Computed values

With HSE06@PBE, we obtain for B3As2Sb (Imm2) (on the lattice of B3P2Sb) a theoretical min. direct gap of 1.938 eV. With r2SCAN+rVV10, we obtain for PbSiS4 (P-4m2) a direction-averaged hole mass mh (harmonic mean) of 1.132 m₀, a shear modulus (VRH average) of 16.25 GPa, a polycrystalline Young's modulus (Hill) of 41.66 GPa, an elastic constant C11 of 128.2 GPa and an elastic constant C12 of 0.41 GPa. With DFT (PBE), we obtain for Mg3AsBi (Cmme) a V/N of 27.3 Å³/atom. With PET-OMAD-S (machine-learned potential), we obtain for Sc3Hf (P-6m2) a heat of formation of 0.00 eV atom⁻¹. With PBE+SOC, we obtain for L12 Au3Pd (Pm-3m) (-1.5% uniaxial strain along [001]) (remark: doubtful) an electronic density of states near the Fermi level (within about 0.2 eV) of 0.337 states/eV per atom. With PBE0, we obtain for PbSrPI (Pmm2) (on the lattice of BaPbPI) a theoretical min. direct gap of 2.294 eV. Calculations on beta-CuI (P63mc) with DFT (PBE) yield a lowest zone-centre optic mode frequency (negative when imaginary) of 29.62 cm-1. With DFT (PBEsol), we obtain for Sn2AgCd2 (I41/amd) an electronic density of states near the Fermi level (within about 0.2 eV) of 0.393 states/eV per atom. Calculations on Zn3LiB (P6/mmm) (at 6 GPa) with DFT-LDA yield an electronic density of states near the Fermi level (within about 0.2 eV) of 0.240 states/eV per atom. With SevenNet-l3i5+D3(BJ) (machine-learned potential), we obtain for Al2PAs (R3m) (+1.5% uniaxial strain along [11-20], other dimensions held) a strain-induced change in total energy of 2.183 meV per atom and a uniaxial tensile stress (negative in compression) of 2.153 GPa. Calculations on GaNi2Ti2P (R3m) with DFT (PBE) yield a heat of formation of -0.71 eV atom⁻¹. Calculations on a two-dimensional crystal of MoTe2 (+2.4% biaxial strain in its plane) with PET-OMat-S (machine-learned potential) (remark: without LO-TO splitting) yield a maximum zone-center phonon frequency (no LO-TO splitting) of 284 cm-1. Calculations on TiSi2C3 (I-4m2) (+1% biaxial strain in the (001) plane) with DFT (PBE) (remark: doubtful) yield a mean high-frequency relative permittivity of 10.84. Calculations on KScNb2O6 (I-42m) with DFT (PBE) yield an electronic density of states near the Fermi level (within about 0.2 eV) of 0.617 states/eV per atom. Calculations on BiTeCl (P63mc) with rVV10 yield a lowest zone-centre optic mode frequency (negative when imaginary) of 20.80 cm-1. With DFT-LDA, we obtain for WMo3N4 (P-3m1) (+2% uniaxial strain along [1-100]) a mean lateral strain ε_lat of -0.510 %. Calculations on NiHfGe (P4/nmm) with DFT (PBEsol) yield an electronic density of states near the Fermi level (within about 0.2 eV) of 0.454 states/eV per atom. With r2SCAN+D3(BJ), we obtain for MoW2S6 (P3m1) (+1.5% biaxial strain in the (0001) plane) a strain-induced change in total energy of 7.445 meV per atom and an average in-plane normal stress (+ tensile, − compressive) of 4.342 GPa. Calculations on rock-salt ZrC (Fm-3m) (+1.5% uniaxial strain along [001]) with PET-MAD-S 1.6 (machine-learned potential) (remark: without LO-TO splitting) yield a maximum zone-center phonon frequency (no LO-TO splitting) of 403 cm-1. In experiments on unstrained ZrC (Fm-3m), the zone-centre TO phonon is 13 THz (zone-centre optical mode, TO and LO not distinguished). Calculations on PbSnSb2 (P-6m2) with DFT-LDA yield a heat of formation of 0.12 eV atom⁻¹. With DFT (PBEsol), we obtain for 2H-SiC (+1.5% biaxial strain in the (0001) plane) a lowest zone-centre optic mode frequency (negative when imaginary) of 253.9 cm-1. With DFT (PBEsol), we obtain for TaNb3As2Bi2 (Cm) a heat of formation of -0.20 eV atom⁻¹. With DFT (PBEsol), we obtain for Ru6NbTa (P4/mmm) a V/N of 14.3 Å³/atom. With WC, we obtain for MnFePdNi5 (P4/mmm) (remark: doubtful) a magnetization M of 1.21 μ_B/atom. With PBE+D3(BJ), we obtain for BaPb3 (R-3m) (+1% uniaxial strain along [0001]) a V/N of 34.4 Å³/atom. Calculations on AlGaInAs3 (P63mc) with r2SCAN meta-GGA yield an incompressibility of 67 GPa. With SevenNet-0 (machine-learned potential), we obtain for PbSi5C4Ge2 (P3m1) an elastic constant C11 of 122.0 GPa, an elastic constant C12 of 50.96 GPa, an elastic constant C13 of 53.47 GPa, an elastic constant C33 of 62.65 GPa and an elastic constant C44 of -50.10 GPa. Calculations on Al2CuCo (P4/mmm) (at 5 GPa) with DFT (PBEsol) yield a theoretical electronic band gap of 0.00 eV. Calculations on MnP-type NiSi (-1% uniaxial strain along [010]) with PET-MAD-S 1.6 (machine-learned potential) yield a V/N of 11.9 Å³/atom. When unstrained NiSi (Pnma) is measured, the volume is 12.15 Å³/atom (diffraction). Calculations on Ti2SrBaO6 (Pmm2) with DFT (PBEsol) yield a V/N of 12.3 Å³/atom. With PET-OMat-S (machine-learned potential), we obtain for Zr2TaN3 (P-3m1) (remark: without LO-TO splitting) a maximum zone-center phonon frequency (no LO-TO splitting) of 516 cm-1. With optB88-vdW, we obtain for In2NAs (R3m) (-1.5% biaxial strain in the (11-20) plane) (remark: doubtful) an average electron speed at the Fermi level of 3.622 10⁵ m/s.